Crystal; Symmetry; System; lab value; Theory; Result
ZnNiTa6; Pm-3, #200; Mg incorporated on the Zn sublattice, 1 out of 4; -; DFT (PBEsol); "unit-cell edge length a 5.091 Å; mean distance between the dopant and its 12 nearest neighbours 2.890 Å; change in average atomic volume 0.787 %"
ZrSiTe; P4/nmm, #129; -; a = 3.7, c = 9.51 Å, density 6.309 g/cm³ (tetragonal, X-ray density from lattice parameters); DFT (PBEsol); "unit-cell edge length a 3.698 Å; c-axis length 9.127 Å; density ρ 6.569 g/cc; mean NN distance 2.771 Å; separation of the closest pair of atoms 2.615 Å"
Ca2SrBaN2Cl2; R3m, #160; -; -; DFT (PBE); "unit-cell edge length a 3.822 Å; c-axis length 42.36 Å"
Ta2AlScO8; Imm2, #44; N incorporated on the O sublattice (site 1 of 4), 1 out of 24; -; DFT (PBE); "unit-cell edge length a 6.681 Å; lattice constant b 6.687 Å; c-axis length 6.148 Å; mean distance between the dopant and its 3 nearest neighbours 2.062 Å; change in average atomic volume 0.533 %"